Calculated properties

NbTiMo4 (P3m1, No. 156) was studied in DFT (PBEsol), where its room-temperature resistivity equals 8.2 μΩ cm. niobium monohydride (Cccm, No. 66) was studied in r2SCAN meta-GGA, where its bulk modulus B equals 188 GPa. Within DFT (PBEsol), Co2PtNiAl2 (P4mm) is found to have a net magnetic moment μ of 0.23 μ_B/atom. Within r2SCAN meta-GGA, C3S (P-43m, No. 215) is found to have an average volume per atom of 13.7 Å³ per atom. In the lab, Ca3SiO5 (Cm) shows a volume of 13.36 Å³/atom (diffraction). Within BEEF-vdW, Pt4Ge (Cmmm) is found to have a density of electronic states g(E) within roughly 0.4 eV on either side of the Fermi level of 0.604 states/eV per atom. Within r2SCAN meta-GGA, CoAgTe4 (P2/m) (at 1.5 GPa) (remark: without LO-TO splitting) is found to have an ω_max(Γ) of 242 cm^-1. Within r2SCAN50+SOC, BeCu2SnTe4 (I-4) is found to have a calculated band-gap energy of 2.94 eV. Within r2SCAN+D3(BJ), AgGeSeS2 (C2/m, No. 12) ((001) in-plane biaxial strain of +1.5%) is found to have a unit cell dimension a of 13.31 Å, a lattice parameter b of 3.594 Å, a lattice parameter c of 9.765 Å, a crystallographic density Dx of 4.611 g cm⁻³, an average nearest-neighbor distance ⟨dNN⟩ of 2.309 Å and a minimum distance from Ag to its nearest neighbors of 2.494 Å.